Cs2SrMg2S4 [#12], under biaxial strain of -0.8% in the (001) plane
functional: DFT-HSE06
lattice parameter a: 16.23 Å
lattice constant b: 4.219 Å
unit cell dimension c: 8.234 Å
ρ: 3.303 g cm⁻³
mean distance to the closest neighbouring atom: 2.733 Å
shortest S–neighbor distance in the first coordination shell: 2.382 Å

antiperovskite Sc3InN [#221]
functional: DFT-r2SCAN
lattice parameter a: 4.455 Å
ρ: 4.954 g cm⁻³
mean distance to the closest neighbouring atom: 2.412 Å
shortest Sc–neighbor distance in the first coordination shell: 2.227 Å
distance from scandium to the furthest atom in its first coordination sphere: 2.227 Å
observed: a = 4.45 Å (powder)

BaCaAuSb [F-43m]
functional: DFT-r2SCAN
lattice parameter a: 7.918 Å
ρ: 6.639 g cm⁻³
mean distance to the closest neighbouring atom: 3.428 Å

LiMgHgBi [#216]
functional: DFT-HSE06
lattice parameter a: 7.152 Å
ρ: 8.002 g cm⁻³
mean distance to the closest neighbouring atom: 3.097 Å

half-Heusler LuNiSb [#216], under 12 GPa
functional: DFT-r2SCAN
lattice parameter a: 6.035 Å
ρ: 10.74 g cm⁻³
mean distance to the closest neighbouring atom: 2.613 Å
shortest Lu–neighbor distance in the first coordination shell: 2.613 Å
distance from lutetium to the furthest atom in its first coordination sphere: 2.613 Å
volumetric strain: -8.842 %
observed: LuNiSb (F-43m) at ambient pressure: a = 6.219 Å (diffraction)

Co2Ni3Cu [#123]
functional: DFT-r2SCAN
lattice parameter a: 2.461 Å
unit cell dimension c: 10.61 Å
ρ: 9.240 g cm⁻³
mean distance to the closest neighbouring atom: 2.449 Å
average distance between Cu and its 12 nearest neighbours: 2.494 Å

Li2HgCl4 [#121], under 0.5 GPa
functional: DFT-r2SCAN
lattice parameter a: 5.464 Å
unit cell dimension c: 11.23 Å
ρ: 3.530 g cm⁻³
mean distance to the closest neighbouring atom: 2.374 Å
avg. NN distance at the Cl site (3 neighbors): 2.406 Å

RhPdO2 [R-3m]
functional: DFT-r2SCAN
lattice parameter a: 3.036 Å
unit cell dimension c: 18.09 Å
ρ: 8.325 g cm⁻³
mean distance to the closest neighbouring atom: 2.005 Å
observed: a = 3.025 Å (single crystal, 295 K, single-crystal X-ray diffraction)

rock-salt radium selenide [#225]
functional: DFT-r2SCAN
lattice parameter a: 6.847 Å
ρ: 6.311 g cm⁻³
mean distance to the closest neighbouring atom: 3.424 Å
average distance between Ra and its 6 nearest neighbours: 3.424 Å
observed: a = 6.8 Å, density 6.43 g/cm³

ordered InSe0.5S0.5 [#8], uniaxially strained by +2% along [010]
functional: r2SCAN+D3(BJ)
lattice parameter a: 11.61 Å
lattice constant b: 4.105 Å
ρ: 5.563 g cm⁻³
mean distance to the closest neighbouring atom: 2.589 Å
shortest Se–neighbor distance in the first coordination shell: 2.659 Å
average Poisson strain: -0.942 %

calcium magnesium nitride [#164], uniaxially strained by -0.75% along [0001]
functional: DFT-r2SCAN
lattice parameter a: 3.535 Å
unit cell dimension c: 6.012 Å
ρ: 2.978 g cm⁻³
mean distance to the closest neighbouring atom: 2.212 Å
shortest N–neighbor distance in the first coordination shell: 2.116 Å
distance from nitrogen to the furthest atom in its first coordination sphere: 2.236 Å
observed: unstrained CaMg2N2 (P-3m1): a = 3.54, c = 6.091 Å

ordered Mg0.25Cd0.5Hg0.25S [#6]
functional: DFT-r2SCAN
lattice parameter a: 6.725 Å
lattice constant b: 4.141 Å
unit cell dimension c: 7.136 Å
ρ: 4.829 g cm⁻³
mean distance to the closest neighbouring atom: 2.499 Å
lattice angle β of the conventional cell: 90.04 degrees